DFT results

[DFT (r2SCAN)] Sr4Hf5N9 (P21/m): density = 9.00 g/cm³, energy above competing phases = 28 meV/atom, cohesive energy = 6.18 eV/atom, states at Fermi level = 0.11 per eV per atom
[hybrid DFT (HSE06)] lead tungstate (PbWO4) (P2_1/m): volume = 21.7 Å³/atom; vs lab value: PbWO4 (I41/a): volume 15.28 Å³/atom (diffraction)
[DFT-PBEsol] PtPd2Mo9 (C2/m): net moment = 0.00 μB/atom
[DFT (r2SCAN)] HfThC2 (R-3m): mean surface energy of the equilibrium shape = 1.17 J/m², share of the equilibrium shape on its main form of face = 92 %, flatness of the equilibrium shape = 1, elongation of the equilibrium shape = 1.04, sphericity of the equilibrium shape = 0.83, formation energy of a 5 nm particle = -0.419 eV per atom
[DFT (r2SCAN)] Hf12SrS8 (P2/m): bulk modulus = 105 GPa
[DFT (r2SCAN)] cubic Laves phase Zn2Zr: shear modulus = 73 GPa, Young's modulus = 180 GPa
[DFT (r2SCAN)] NbAgO4 (P-1): volume = 12.7 Å³/atom
[r2SCAN+rVV10] GaAl3N4 (Pmn21), (230) surface: surface energy = 2.57 J/m2
[DFT (r2SCAN)] SnCs2S3 (Cmcm): energy of formation = -1.11 eV/atom
[hybrid DFT (HSE06)] TaFeNi2O6 (R3): net moment = 0.10 μB/atom
[DFT (r2SCAN)] Al3K3Cs6H4F14 (Immm): density = 4.02 g/cm³, energy above competing phases = 7 meV/atom, cohesive energy = 4.06 eV/atom
[DFT (r2SCAN)] CuLuO2 (R-3m): density = 7.76 g/cm³, energy above competing phases = 31 meV/atom, cohesive energy = 6.05 eV/atom